compound & space group & case & experiment & theory & result \\
\hline
SiGeS4 & I-4 & -3% biaxial strain in the (100) plane, other dimensions held & - & hybrid DFT (HSE06) & average electron effective mass 0.84 m₀ \\
yttrium palladium phosphide YPd2P2 & P4/nmm & - & - & PET-OMat-S (machine-learned potential) & Hill-averaged shear modulus GH 26.03 GPa; aggregate Young's modulus Y (VRH) 73.11 GPa; second-order elastic constant C11 158.9 GPa; second-order elastic constant C12 96.84 GPa; second-order elastic constant C13 119.9 GPa; second-order elastic constant C33 167.3 GPa \\
SrAl2O4 & P21 & -1.5% biaxial strain in the (100) plane, other dimensions held & unstrained SrAl2O4 (P21): band gap = 6.5 eV & DFT-LDA & calculated bandgap 4.34 eV \\
MnNiSeS & Pmm2 & - & - & r2SCAN+rVV10 & density of states within about 0.2 eV of the Fermi energy 0.472 states/eV per atom; average electron speed at the Fermi level 3.447 10⁵ m/s \\